Compound; System; Method; V/N [Å³/atom]; expt.
NaCl-type mercury oxide; at 16 gigapascals; AM05; 13.0; HgO (Imm2) at ambient pressure: volume 16.13 Å³/atom (diffraction)